Calculated properties

Calculations on VTl2F4 in I4/mmm (-3% biaxial strain in the (110) plane) with PET-OMat-S (machine-learned potential) yield a volume per atom of 17.7 Å3/atom.
Calculations on tetragonal magnesium orthogermanate (Mg2GeO4) in I4/mmm, no. 139 with r²SCAN yield a volume per atom of 10.3 Å3/atom. In the lab, Mg2GeO4 (Fd-3m) shows a volume of 10.01 Å³/atom (diffraction).
With SevenNet-l3i5 (machine-learned potential), we obtain for orthorhombic CaPdAgSn2 in F222, no. 22 (I-4m2 site ordering) a volume per atom of 24.0 Å3/atom.
Calculations on cubic chromium monocarbide (CrC) in Fm-3m, no. 225 (under biaxial strain of -1% in the (001) plane) with MACE-MPA-0 (machine-learned potential) yield a volume per atom of 8.0 Å3/atom.
Calculations on La4PbAsTe2 in P2/m with MACE-MPA-0 (machine-learned potential) yield a volume per atom of 33.8 Å3/atom.
Calculations on monoclinic C22H14N2O2S in C2/c, no. 15 with r²SCAN+D4 yield a volume per atom of 10.3 Å3/atom. When it is measured, the volume is 10.67 Å³/atom (293 K, diffraction).
With MACE-MPA-0 (machine-learned potential), we obtain for tetragonal NiCu4 in P42/m, no. 84 (at a pressure of 4 GPa) a volume per atom of 11.5 Å3/atom.
Calculations on tetragonal HfTiZr4Si4 in P4/m, no. 83 (under biaxial strain of -2% in the (001) plane) with r²SCAN+SOC yield a volume per atom of 17.7 Å3/atom.
Calculations on orthorhombic MgCoPI in Pmm2, no. 25 with LDA yield a volume per atom of 23.6 Å3/atom.
With GGA-PBEsol, we obtain for RbAlHf2O6 in P4/mmm a volume per atom of 14.1 Å3/atom.
Calculations on orthorhombic MnFe3Al2 in Cmmm, no. 65 with GGA-PBEsol yield a volume per atom of 11.2 Å3/atom.
Calculations on hexagonal NbAu2 in P6/mmm, no. 191 with GGA-PBEsol yield a volume per atom of 17.0 Å3/atom. In experiments on it, the volume is 16.69 Å³/atom (diffraction).
With r²SCAN+rVV10, we obtain for triclinic Hf4NbMoSe6Te6 in P1, no. 1 a volume per atom of 27.1 Å3/atom.
With LDA, we obtain for trigonal TiVS4 in P-3m1, no. 164 (remark: doubtful) a volume per atom of 16.2 Å3/atom.
With r²SCAN, we obtain for rhombohedral Ti2Nb2CrN5 in R-3m, no. 166 (R-3m site ordering, fraction of unlike pairs = 14%) a volume per atom of 9.9 Å3/atom.
Calculations on orthorhombic CaMgV4O10 in Amm2, no. 38 with r²SCAN yield a volume per atom of 13.4 Å3/atom.